Simulation summary

CsCl-type yttrium antimonide [Pm-3m, no. 221] by LAK → volume 28 Å³ per atom [measured: YSb (Fm-3m): volume 29.28 Å³/atom (diffraction)]
rhombohedral Mg2In3MnS8 [R-3m, no. 166] by LDA (remark: doubtful) → volume 20 Å³ per atom
rhombohedral CdBi2S4 [R-3m, no. 166] by rev-vdW-DF2 → volume 24 Å³ per atom
orthorhombic Lu4CO3 [Cmmm, no. 65], -1.5% (001) biaxial strain by MACE-MPA-0 (machine-learned potential) → volume 13 Å³ per atom
tetragonal hafnium germanate (HfGeO4) [P-4m2, no. 115] by SevenNet-l3i5 (machine-learned potential) → volume 11 Å³ per atom [measured: HfGeO4 (I41/a): volume 10.34 Å³/atom (diffraction)]
BiNbO4 [I41/amd] by MS0 → volume 16 Å³ per atom [measured: BiNbO4 (P-1): volume 13.55 Å³/atom (diffraction)]
tetragonal Ga4Si2TeSe [I-4, no. 82], under 4 GPa by PET-MAD-S 1.6 (machine-learned potential) → volume 23 Å³ per atom
SrMoS3 [Pm-3m], at 3 GPa by LDA → volume 20 Å³ per atom
LiAuH2 [R-3m] by mBEEF → volume 11 Å³ per atom
Sr4MgZnSb4 [Cm], -1.5% biaxial strain in the (001) plane by PET-OMAD-S (machine-learned potential) → volume 32 Å³ per atom
tetragonal lead-tin yellow type I (Pb2SnO4) [I4/mmm, no. 139], under 12 GPa by MACE-MPA-0 (machine-learned potential) → volume 14 Å³ per atom
trigonal TiCuB [P-3m1, no. 164], +1.5% (0001) biaxial strain by PBEsol → volume 12 Å³ per atom
monoclinic InHOSe [P21/m, no. 11] by r²SCAN → volume 17 Å³ per atom
Hg3Zn3Se4Te2 [Cm], -1.6% biaxial strain in the (100) plane by HSE06 → volume 28 Å³ per atom
tetragonal MgNb2Pt9 [P4/mmm, no. 123] by PBEsol → volume 15 Å³ per atom
HfTiNi2Cu2In2 [P-4m2], P-4m2 order with 33% unlike pairs by PBEsol → volume 15 Å³ per atom